formula; symmetry; case; method; result; experimental value
Cs2KVF6; I4/mmm; -; DFT-PBE; volume per atom 19 Å^3/atom; Cs2KVF6 (Fm-3m): volume 18.51 Å³/atom (diffraction)
Cs₃P₁₁; R32, #155; -; DFT-HSE06; theoretical E_g^dir 2.81 eV; -
MgThF6; Fm-3m; -; PBE0; "theoretical E_g^dir 9.97 eV; mass per unit volume 4.08 g/cm3; E_hull (compound itself excluded from the hull) 51 meV per atom"; -
MnPdF6; Fm-3m; -; r2SCAN+U; "site magnetic moment (max.) 2.81 Bohr magnetons; magnetisation μ_0M 0.48 T; energy gain of the FM state over the most stable alternative spin configuration 64.8 meV per magnetic atom"; -
SrNiSn3; I4mm; -; DFT-PBE; theoretical electronic band gap 0.0 eV; band gap 0 eV (a metal, no gap)
FeV₂Se₄; I4₁md, #109; -; r2SCAN+rVV10; theoretical E_g^dir 0.26 eV; -
BiAu₃S₃; R3̄c, #167; -; r2SCAN+D4; "mass per unit volume 8.88 g/cm3; E_hull (compound itself excluded from the hull) 57 meV per atom; DOS at E_F 0.01 per eV per atom"; -
Hf₂Co₃BeSi₄; P4̄m2, #115; -; DFT-r2SCAN; volume per atom 13 Å^3/atom; -
YRhSi; P4/nmm, #129; -; DFT-r2SCAN; volume per atom 19 Å^3/atom; -
TaCoC; Pnma, #62; -; DFT-r2SCAN; bulk modulus B 285 GPa; -
Cs₄VSiP₄; P4₂/m, #84; -; PET-OMat, harmonic (on a structure that the potential relaxed and DFT didn't); "lowest Γ-point optical phonon frequency from a machine-learned potential (negative if imaginary) -28 cm⁻¹; highest Γ-point phonon frequency without LO-TO splitting (machine-learning potential) 458 cm⁻¹; minimum phonon frequency over cell-doubling q-points with a machine-learned interatomic potential (negative values denote imaginary frequencies) -62 cm⁻¹; highest phonon wavenumber calculated with a machine-learning force field 473 cm⁻¹"; -
BaAlReO₆; P312, #149; spin-restricted; DFT-r2SCAN; "modulus of rigidity 42 GPa; E-modulus 111 GPa"; -
K₄FeTe₃O₁₂; R3̄m, #166; transition: Néel; r2SCAN linear response; "mean-field Néel temperature T_N from linear-response theory 134 K; Curie-Weiss temperature from linear response -350 K; energy width of the spin-wave dispersion from a linear-response (LR) calculation 24 meV; spin-wave velocity v_sw from linear-response theory 9.2 km/s"; -
Li₃CuBe₂Se₄; I4̄2m, #121; -; r2SCANh; E_form -0.9 eV/atom; -
Sr₂MnAs₂; Ibam, #72; -; DFT-r2SCAN; volume per atom 27 Å^3/atom; -
RbInSiSe₄; I4̄, #82; -; DFT-r2SCAN; E_form -0.9 eV/atom; -
LiCrSe₂; I4₁/amd, #141; -; DFT-PBE; "mass per unit volume 4.78 g/cm3; E_hull (compound itself excluded from the hull) 130 meV per atom; cohesive energy 3.46 eV/atom; DOS at E_F 0.27 per eV per atom"; -
K₃TeBr; R3̄, #148; -; DFT-r2SCAN; E_form -1.4 eV/atom; -
K₂PdClF₃; Amm2, #38; -; r2SCAN+rVV10; E_form -2.2 eV/atom; -
AcBO₃; Pnma, #62; -; DFT-r2SCAN; "mass per unit volume 7.01 g/cm3; E_hull (compound itself excluded from the hull) -145 meV per atom; cohesive energy 7.01 eV/atom"; -
Ba₃Mn₅O₈; P1, #1; -; r2SCAN+U; magnetization M 0.3 μB per atom; -
Ba₂Rh₂IrB₂; Cmcm, #63; -; DFT-r2SCAN; volume per atom 18 Å^3/atom; -
CaYFeF₇; P1, #1; -; the learned potential PET-OMATPES, at its own relaxed structure and not DFT's; "relaxed volume (MLIP only) 12.87 Å^3/atom; formation energy of the structure optimised solely with a machine-learnt potential -3.718 eV/atom; energy above the hull after geometry optimization with a machine-learning force field alone 65 meV per atom"; -
chalcopyrite ZnSnP₂; I4̄2d, #122; gap: HSE06, wavelength: 589, thickness: 500; r2SCAN+rVV10 with independent particles and HSE06's gap, where absorption reaches 1 per μm; absorption onset (α = 1 μm⁻¹) 1.77 eV; -
BaPbAu₄S₄; C2, #5; -; DD-r2SCANH with spin-orbit coupling; theoretical electronic band gap 2.1 eV; -
LiCrB2O5; P-1; -; r2SCAN+U; "mass per unit volume 3.20 g/cm3; E_hull (compound itself excluded from the hull) 92 meV per atom"; -
FeCl₂; I4̄2d, #122; -; r2SCAN+U; "site magnetic moment (max.) 3.50 Bohr magnetons; magnetisation μ_0M 0.00 T; energy gain of the FM state over the most stable alternative spin configuration -25.9 meV per magnetic atom"; "FeCl2 (phase not stated): saturation magnetisation 0.758 T (single crystal, along c, 1.3 K, field-induced saturation of a metamagnet); FeCl2 (rhombohedral, R-3m): ordered moment 4.5 μB (for Fe, neutron diffraction)"
LiYTe₂; P3m1, #156; -; DFT-PBE; "mass per unit volume 4.60 g/cm3; E_hull (compound itself excluded from the hull) 12 meV per atom; cohesive energy 3.96 eV/atom"; -
Na3Hg2; P42/mnm; -; DFT-PBE; "mass per unit volume 5.49 g/cm3; E_hull (compound itself excluded from the hull) 41 meV per atom; cohesive energy 0.90 eV/atom; DOS at E_F 0.51 per eV per atom"; density 5.66 g/cm³ (Na3Hg2 type, X-ray density from lattice parameters)
TlBiSe₂; R3̄m, #166; -; DFT-r2SCAN; "mass per unit volume 7.86 g/cm3; E_hull (compound itself excluded from the hull) -49 meV per atom; cohesive energy 2.86 eV/atom"; -
MnIBr; Pmn2₁, #31; -; DFT-r2SCAN; "mass per unit volume 4.83 g/cm3; E_hull (compound itself excluded from the hull) 65 meV per atom; cohesive energy 2.91 eV/atom"; -
KAlSiO₄; R3̄m, #166; -; r2SCAN+rVV10, harmonic; "r2SCAN wavenumber of the lowest Γ-point optical phonon (negative when imaginary) 95 cm⁻¹; highest q = 0 phonon frequency from the analytic part of the r2SCAN dynamical matrix 1185 cm⁻¹; ω_min at cell-doubling q-points (r2SCAN, negative if imaginary) 41 cm⁻¹; softest unstable phonon frequency calculated with the r2SCAN functional (negative, or 0 if there is none) 0 cm⁻¹; highest lattice vibrational frequency from the r2SCAN meta-GGA 1262 cm⁻¹; average phonon frequency (r2SCAN) 464 cm⁻¹"; -